* LiBaAs (P-6m2): DFT (r2SCAN) formation energy -1.14 eV per atom
* Sc2O3 (R-3c): DFT (r2SCAN) formation energy -3.82 eV per atom; vs experiment: Sc2O3 (Ia-3): formation enthalpy = -1908.7 kJ/mol (298 K)
* Ni2ZrAl (Fm-3m): DFT (r2SCAN) formation energy -0.61 eV per atom
* Cs3GaF6 (Fm-3m): DFT (r2SCAN) formation energy -3.04 eV per atom
* antiperovskite Lu3InN (Pm-3m): DFT (r2SCAN) formation energy -1.14 eV per atom
* Cd3BeTe4 (P-43m): r2SCAN+rVV10 formation energy -0.47 eV per atom
* cubic perovskite CsPbI3: r2SCAN+rVV10 formation energy -1.14 eV per atom; vs experiment: CsPbI3 (Pnma): formation enthalpy = -538.9 kJ/mol (solution calorimetry in DMSO)
* HfBeSi (P63/mmc): DFT (r2SCAN) formation energy -0.68 eV per atom